Calculated properties

SevenNet-l3i5 (machine-learned potential) run on RuIr2NbO8 [Cmm2], +1% isotropic strain within the (001) plane finished: energy relative to the unstrained structure = 1.626 meV per atom, average in-plane normal stress (+ tensile, − compressive) = 2.251 GPa
r2SCAN meta-GGA run on CdGeAs2 [Aem2], -0.8% isotropic strain within the (100) plane finished: atomic volume = 25.3 A^3/atom
r2SCAN meta-GGA run on Pd2As [Cmc2_1] finished: N(E) within ~0.4 eV of E_F = 0.354 states/eV per atom
MACE-MPA-0+D3(BJ) (machine-learned potential) run on orthorhombic ZnSb, +1% [100] uniaxial strain (remark: without LO-TO splitting) finished: top zone-centre optical mode = 201 cm^-1 [experimental value: unstrained ZnSb (orthorhombic, Pbca): highest zone-centre phonon 195 cm⁻¹ (single crystal, infrared reflectivity)]
r2SCAN meta-GGA run on MoTe2, ultrathin sheet, +1.6% in-plane uniaxial strain perpendicular to the shortest lattice vector finished: lowest zone-center optical phonon frequency (negative if imaginary) = 116.5 cm^-1
r2SCAN meta-GGA run on SnWO5 [Pm], +2.25% biaxial strain in the (010) plane (remark: doubtful) finished: effective mass of electrons = 1.26 mₑ
DFT (PBEsol) run on HfTiNbVN4 [P2/m] finished: atomic volume = 10.0 A^3/atom
SevenNet-0+D3(BJ) (machine-learned potential) run on SnSiN2O [Cc] finished: atomic volume = 15.1 A^3/atom
DFT (PBEsol) run on Fe2CoNi [P4/mmm] finished: atomic volume = 11.0 A^3/atom
DFT (PBEsol) run on Ge6SSe3Te2 [C2/m], under an applied pressure of 3 GPa finished: atomic volume = 21.5 A^3/atom
DFT (PBEsol) run on monoclinic Rb2MoO4, +2.25% [100] uniaxial strain (remark: doubtful) finished: effective mass of electrons = 1.87 mₑ
r2SCAN meta-GGA run on BaTe2 [I4/mcm], +2% biaxial strain in the (001) plane, other dimensions held finished: effective mass of electrons = 0.38 mₑ